crystal & symmetry & system & observed & functional & result \\
\hline
Mo₂LuLiO₈ & P2 & - & - & r²SCAN & formation energy -2.56 eV per atom \\
VPO₄Cl & C2/c & - & - & r²SCAN+U & calculated E_g^dir 1.29 eV \\
FeAlO2(OH)2 & Fdd2 & - & - & r²SCAN & total magnetic moment per atom 0.00 μB/atom \\
Ni₂Sc₃Si₄ & P6̄2m & - & - & PBE & volume 15.9 A^3/atom \\
ZnLiKCl₄ & I4̄ & - & - & r²SCANh & calculated E_g^dir 6.40 eV; mass per unit volume 2.28 g/cm^3; formation energy ΔE_cp relative to the most competing phases 2 meV per atom \\
Co₂O₃ & R3̄c & - & - & PBE+U & volume 8.7 A^3/atom \\
GaIrTi & Pnma & - & - & r²SCAN & total magnetic moment per atom 0.00 μB/atom \\
PtK₂Br₆ & P2₁/c & - & PtK2Br6 (J1_1 type, Fm-3m): density 4.57 g/cm³ (X-ray density) & PBE & mass per unit volume 4.18 g/cm^3; formation energy ΔE_cp relative to the most competing phases -75 meV per atom; cohesive energy per atom 2.74 eV per atom \\
ZnLu₂P₂S & R3m & - & - & r²SCAN+rVV10 & shear modulus 52 GPa; Young's modulus 130 GPa \\
FeNiRb₂O₄ & Pc & - & - & r²SCAN+U & formation energy -1.48 eV per atom \\
Au₆SeS₃ & P1 & compare: mixture & - & PBEsol & volume calculated with the PBEsol functional 23.33 A^3/atom; PBEsol formation energy 0.016 eV per atom \\
Ti₂ThO₆ & C2/m & - & density 6.13 g/cm³ (synthetic, calcined hydroxides, X-ray diffraction) & r²SCAN & mass per unit volume 6.07 g/cm^3; formation energy ΔE_cp relative to the most competing phases 0 meV per atom; cohesive energy per atom 7.21 eV per atom \\
Na₂CsBO₃ & Pmmn & - & - & G0W0@r²SCAN & calculated minimum direct gap minus fundamental gap from G0W0, excluding exciton binding 0.08 eV \\
SnZrCa₂O₆ & P2₁/c & - & - & PBE & total magnetic moment per atom 0.00 μB/atom \\
RbAgS & P4/nmm & - & - & r²SCAN & formation energy -0.74 eV per atom \\
Nb₂FeS₄ & Pc & - & - & r²SCAN+rVV10 & calculated E_gap 0.32 eV \\
TlSc₃B & Pm3̄m & compare: mixture & - & LDA & band gap calculated within the local density approximation 0.00 eV \\
TaLu₂RbO₆ & P2₁ & - & - & r²SCAN+rVV10 & formation energy -3.37 eV per atom \\
LaCl3 & Pnma & - & LaCl3 (P63/m): density 3842 kg/m³ (298 K), cohesive energy 4.84 eV per atom (heats of formation) & r²SCAN & mass per unit volume 3.90 g/cm^3; formation energy ΔE_cp relative to the most competing phases 42 meV per atom; cohesive energy per atom 4.71 eV per atom \\
Na3MgAsS & P21/m & - & - & HSE06 & calculated E_gap 1.68 eV \\
BeRhB & F4̄3m & - & - & r²SCAN & volume 10.8 A^3/atom \\
BaSrZr2O6 & Imm2 & compare: mixture & - & PBEsol & volume calculated with the PBEsol functional 14.14 A^3/atom; PBEsol formation energy -3.368 eV per atom \\
Na5AuAs2 & R-3m & - & - & r²SCAN+rVV10 & mass per unit volume 4.19 g/cm^3; cohesive energy per atom 2.50 eV per atom \\
SnTl₂S₃ & P2₁/m & - & SnTl2S3 (C2/m): volume 27.15 Å³/atom (diffraction) & r²SCAN & volume 26.3 A^3/atom \\
K9Pb & P-6m2 & - & - & r²SCAN & total magnetic moment per atom 0.04 μB/atom \\
Ru₂TaSc & Fm3̄m & - & - & r²SCAN & volume 15.8 A^3/atom \\
galena (PbS) & Fm3̄m & - & - & r²SCANh & total magnetic moment per atom 0.00 μB/atom \\
monoclinic double perovskite MoCaSr₂O₆ & - & - & optical gap 2.7 eV (at room temperature, from the onset of optical absorption) & r²SCAN & calculated E_g^dir 2.80 eV \\
InAgF₄ & C2/c & - & - & r²SCAN & volume 14.4 A^3/atom \\
CsTiF4 & P4/mmm & - & CsTiF4 (P4/nmm): volume 16.91 Å³/atom (diffraction) & r²SCAN & volume 17.6 A^3/atom \\
Li₂NaP & Pmmn & - & - & r²SCAN & optical dielectric constant calculated with r2SCAN 5.92 \\
SnRhBa & P4/nmm & - & - & PBE & total magnetic moment per atom 0.00 μB/atom \\